DFT results

When IrTe2 (C2) is measured, the volume is 23.77 Å³/atom (100 K, diffraction). PET-MAD-S 1.6 (machine-learned potential) predicts that IrTe2 [Pa-3] has a V/N of 23.2 A^3/atom. MACE-MPA-0 (machine-learned potential) gives PbSn [R-3m] a V/N of 29.9 A^3/atom. PET-OMAD-S (machine-learned potential) predicts that ZrSnSe4 [Imma] has a V/N of 25.8 A^3/atom. CHGNet 0.3.0 (machine-learned potential) predicts that IrCoNiSi6 [Imm2] has a V/N of 13.7 A^3/atom. MACE-MPA-0 (machine-learned potential) predicts that SnGeO4 [P21/c] has a V/N of 10.2 A^3/atom. In the lab, MgLa2TiO6 (P21/c) shows a volume of 12.10 Å³/atom (diffraction). PBE predicts that MgLa2TiO6 [P21/c] has a V/N of 12.5 A^3/atom. Experiment gives ZnTe (F-43m) a volume of 28.22 Å³/atom (diffraction). PBEsol gives ZnTe [F-43m] a V/N of 27.9 A^3/atom. PBEsol gives Pt5Au3Ag2 [P1] a V/N of 15.8 A^3/atom. PET-MAD-S 1.6+D3(BJ) (machine-learned potential) predicts that Al3GaP2N2 [Cmc21] has a V/N of 14.8 A^3/atom. Measurements on Y2Si2O7 (C2/m) find a volume of 12.92 Å³/atom (280 K, diffraction). PET-OMat-S (machine-learned potential) gives beta-Y2Si2O7 [C2/m] a V/N of 13.3 A^3/atom. When SrTiO3 (Pm-3m) is measured, the volume is 11.85 Å³/atom (diffraction). PBE predicts that cubic SrTiO3 has a V/N of 12.3 A^3/atom. PBEsol predicts that Na2S3 [Cmc21] has a V/N of 20.5 A^3/atom. MACE-MPA-0 (machine-learned potential) gives CoAgAl2 [P4mm] a V/N of 14.4 A^3/atom. As measured, PbZrS3 (Pnma) has a volume of 23.63 Å³/atom (diffraction). LDA predicts that PbZrS3 [Pnma] has a V/N of 22.2 A^3/atom. PBEsol gives CoAu [P4/mmm] a V/N of 14.1 A^3/atom. PET-OMat-S+D3(BJ) (machine-learned potential) gives As2Sb2Se3Te3 [P-1] a V/N of 27.0 A^3/atom.